First-principles data

compound & symmetry & case & experiment & theory & remark & result \\
\hline
L11 PtCu & R-3m & (10-10) surface, 3.9 Å film & - & PBE & - & nearest-neighbor distance averaged over all atoms 2.571 Å; height difference between the highest and lowest nuclei in the film 2.416 Å; separation of the closest pair of atoms 2.550 Å \\
Bi2Sb2Se3Te3 & C2/m & two-dimensional crystal, thickness 1 layer & - & PBE+D3 & - & computed smallest direct gap 1.056 eV \\
Hf2TiSe4Te2 & P3m1 & Br_{Te} (next to 3 Hf), Br doping level: 25% & - & r2SCAN+D3(BJ) & doubtful & density of states N(E) averaged over approximately E_F ± 0.4 eV 0.264 states/eV per atom \\
HfCo & - & film, in (110) orientation,, ≈9-Å-thick layer & - & PBEsol & - & a-axis length 3.112 Å; b 4.401 Å \\
Pb2SSe & R-3m & (11-20) surface plane, film thickness 8.5 Å & - & LAK & - & ionization energy 4.8 eV \\
zinc-blende gallium(III) nitride & - & (1 1 0) surface plane, film thickness 6.4 Å & bulk GaN (zincblende, F-43m): band gap 3.27 eV (direct) & LDA & - & computed energy gap 1.7 eV \\
HfO2 & P42/nmc & N substituting for O, under -2% of biaxial strain in the (001) plane, 25% N & undoped HfO2 (monoclinic, P21/c): band gap 5.7 eV & r2SCAN & doubtful: the moment doesn't fit the electron count, so bands are partly filled on this k-mesh & computed largest energy gap near the Fermi level 2.099 eV; computed HOMO-LUMO energy gap ΔE_HL 0.000 eV \\
ilmenite sodium antimonate & - & - & volume 12.92 Å³/atom (diffraction) & PET-MAD-S 1.6 (machine-learned potential) & - & mean atomic volume 13 Å³/atom \\
LiAg & I41/amd & - & - & PBE+D4 & - & computed energy gap 0.0 eV \\
SnOS & P213 & (0 0 1) surface plane, film thickness 8.6 Å & - & PBEsol & - & computed energy gap 0.7 eV \\
Al2ZnO4 spinel & Fd-3m & - & volume 9.46 Å³/atom (diffraction) & PBE+D3 & - & mean atomic volume 10 Å³/atom \\
cesium monosilicide & Cmcm & (0 0 1) surface plane, film thickness 7.8 Å & - & AM05 & doubtful: it includes the strain energy of another functional's geometry & E_surf 0.3 J/m² \\